- BaCuSF (barium copper sulfur fluoride), slab cut parallel to the (100) plane, about 8 Å thick: PBEsol a 4.035 angstrom, b lattice parameter 8.961 angstrom, avg. NN distance rNN 2.386 angstrom, thickness d from the bottommost to the topmost atom 6.609 angstrom
- CdAs₂ (cadmium diarsenide) in #14, (001)-oriented surface, 8.2 Å film: r²SCAN theoretical band gap 0.7 eV [expt.: bulk CdAs2 (I4122): band gap = 0.99 eV (300 K, optical absorption)]
- Cu3 Mg3 Y1 in #176: r²SCAN+SOC atomic volume 18 Å³ per atom
- Bi2 O2 Se3 Sr2 in #12, S dopant on a Se site (S_Se) (10-fold site), 1 in 9: PBEsol+D3 (remark: doubtful: it includes the strain energy of another functional's geometry) substitutional energy -0.3 eV
- Rb₂SbF₅ (rubidium pentafluoroantimonate) in #63, Mg dopant on a Sb site (Mg_Sb), 1 in 4: PBEsol substitutional energy -1.7 eV
- TiB in Pnma, (110) surface, 6.8 Å film: r²SCAN avg. NN distance rNN 2.003 angstrom, slab thickness d between the centres of the outermost atoms 6.170 angstrom, smallest interatomic separation 1.725 angstrom
- Sc2Zr2O7 in C2/m, (110) surface, 15.8 Å film: PBEsol (remark: doubtful: the reference from which the result counts may be unsound) surface energy σ 0.7 J/m²
- Nb2Pt9Al in P4/mmm: PBEsol mean density of states in a window of roughly ±0.4 eV centred on EF 0.737 states/eV per atom
- Ag1 Cu4 Ni1 Pt2 in #25: PBEsol B0 192 GPa
- Ge1 Sc2 Te4 in #12, Pb dopant on a Ge site (Pb_Ge), 1 in 5: r²SCAN theoretical maximum bandgap in the neighbourhood of the Fermi energy 0.505 eV, theoretical ε(lowest unoccupied) − ε(highest occupied) 0.505 eV
- As1 In4 N1 P2 (010) surface in #8, 8.0 Å film: HSE06 valence band maximum below the vacuum level 5.6 eV
- Hf3 N1 (11-20) surface in #167, 11.0 Å film: HSE12s theoretical band gap 0.0 eV
- Ta5W4Pd in P4/mmm, neutral W vacancy (8-fold site), 40-atom cell, from the pure elements: PET-OMAD-S (machine-learned potential) formation energy 2.8 eV
- ordered MoSSe₀.₅Te₀.₅ in #6, isolated sheet, 1 layer: HSE06+D3(BJ) (remark: doubtful: it includes the strain energy of another functional's geometry) formation enthalpy -0.6 eV per atom
- SrSiO₃ (strontium metasilicate) in #33, (010)-oriented surface, 11.3 Å film: HSE06 theoretical band gap 5.3 eV
- Ag2GeS3 in Cc, (010) surface, 6.0 Å film: r²SCAN+D3(BJ)-ATM electron affinity χ 4.6 eV
- ordered In₀.₅Ga₁.₅B₂As₃Sb in #1: PBEsol E_mix (ref. In₂B₂As₃Sb and Ga₂B₂As₃Sb, both Cm) 2.633 meV/atom
- Au2 Ga2 Zn1 in #164: PET-OMat-S (machine-learned potential) B0 76 GPa
- Ge6 Hf1 Ti1 W1 in #3, neutral Hf vacancy (V_Hf), 36-atom cell, from the pure elements: PBEsol formation energy 3.1 eV
- FeCuAl in P4/nmm, (100) surface, 7.3 Å film: SCAN+rVV10 work function 4.0 eV
- Al1 Ga2 N2 P1 in #186: PET-MAD-S 1.6 (machine-learned potential) formation enthalpy -0.7 eV per atom
- alpha-magnesium sesquicarbide, Zn dopant on a C site (Zn_C) (2-fold site), 1 in 24: N12 (remark: doubtful: the moment doesn't fit the electron count, so bands are partly filled on this k-mesh) total magnetic moment per cell 1.861 Bohr magnetons, largest on-site spin moment 0.181 Bohr magnetons
- Ga2 Ni1 Rh3 (11-20) surface in #164, 8.4 Å film: HSE06 mean density of states in a window of roughly ±0.2 eV centred on EF 0.176 states/eV per atom, spin polarisation near the Fermi level -3.16 %, largest on-site spin moment 1.362 Bohr magnetons
- Hf1 O5 W1 in #6: SCAN theoretical band gap 1.8 eV